With PW91, we obtain for spinel In₅AgS₈ (+1% biaxial strain parallel to (001)) a mean atomic volume of 24.2 A^3/atom.
Calculations on GaNi₂Pd₆Gd₃ (P6₃/mmc, No. 194) with PBE+U yield a mean atomic volume of 17.9 A^3/atom.
Calculations on GaInAsSb (R3m) with PBE yield a mean atomic volume of 29.8 A^3/atom.
With GFN1-xTB (tight binding), we obtain for ordered GaP₀.₂₅As₀.₇₅ (Pc, No. 7) a mean atomic volume of 23.6 A^3/atom.
With PBE+SOC, we obtain for AuRb (Pm3̄m, No. 221) a mean atomic volume of 36.8 A^3/atom. Experimentally, it has a volume of 34.41 Å³/atom (293 K, diffraction).
Calculations on TaWSTe₃ (P3m1, No. 156) (at 2 GPa) with rev-vdW-DF2 yield a mean atomic volume of 23.0 A^3/atom.
Calculations on Pb2ZrTiO6 (I4mm) with r2SCAN yield a mean atomic volume of 13.6 A^3/atom.
With MACE-MPA-0 (machine-learned potential), we obtain for ZrSi₄CGe₄ (R3m, No. 160) a mean atomic volume of 19.6 A^3/atom.